## Zn3Cu4 [Immm], at a pressure of 5 GPa
HISS results
electronic DOS in a window of about ±0.2 eV centered on the Fermi energy: 0.215 states/eV per atom

## HgNiPt4 [P4/mmm], at the lattice parameters of Pt4NiZn
LDA results
magnetic moment: 0.08 μ_B/atom

## C2N2Se3 [Pnma], at 3 GPa
rVV10 results
cell volume per atom: 18.5 Å³/atom
experiment: C2N2Se3 (Pnma) at ambient pressure: volume 21.32 Å³/atom (125 K, diffraction)

## NbZrHfN3 [P3m1]
r²SCAN results
cell volume per atom: 11.5 Å³/atom

## W4NbMo5 [P4/mmm]
r2SCAN-L results
remark: doubtful
electronic DOS in a window of about ±0.2 eV centered on the Fermi energy: 0.601 states/eV per atom

## ReWMoNbSe8 [Pmm2]
LDA results
formation enthalpy: -0.61 eV atom⁻¹

## FeTlAg2S4 [I-4], at the lattice parameters of Ag2TlInS4
r²SCAN results
electronic DOS in a window of about ±0.2 eV centered on the Fermi energy: 0.129 states/eV per atom
spin polarization near E_F: 21.66 %
highest spin magnetic moment among all atomic sites: 3.714 μB

## HfSiC2 [P-4m2]
PET-MAD-S 1.6 (machine-learned potential) results
lowest zone-center optical phonon frequency (negative if imaginary): 247.5 cm⁻¹

## Ti2PtAl3 [Cmmm], +1.5% shear strain between [100] and [010]
TM results
electronic DOS in a window of about ±0.2 eV centered on the Fermi energy: 0.672 states/eV per atom

## Hg4SnSeTe4 [I4/mmm]
r²SCAN results
mass per unit volume: 8.932 g cm⁻³
nearest-neighbor distance averaged over all atoms: 3.007 Å
a-axis lattice constant: 4.251 Å
c lattice constant: 31.07 Å
mean distance between the mercury site and the 6 closest atoms: 3.044 Å

## Cs2PdH6 [Fm-3m], on the lattice of Rb2PdH6
HSE06 results
Poisson's ratio (Voigt–Reuss–Hill average): 0.398
longitudinal wave speed c_L in a polycrystal: 2.785 km s⁻¹
S-wave velocity of the polycrystalline material: 1.148 km s⁻¹
Debye temperature Θ_D from the average sound velocity: 148.9 K

## InAgSb [I4mm]
r2SCAN+SOC results
electronic DOS in a window of about ±0.2 eV centered on the Fermi energy: 0.416 states/eV per atom
⟨v_F⟩: 8.692 10⁵ m/s